## rock salt CaS (Fm-3m)
DFT-PBE results
remark: without LO-TO splitting
highest Γ-point phonon frequency: 215 1/cm
measured: highest zone-centre phonon 229 cm⁻¹ (single crystal, infrared reflection)